Simulation summary

With DFT-r2SCAN, we obtain for brannerite-type ZnV2O6 (remark: without LO-TO splitting) an ω_max(Γ) of 950 cm-1. Experimentally, it has a highest zone-centre phonon of 914 cm⁻¹ (powder, Raman).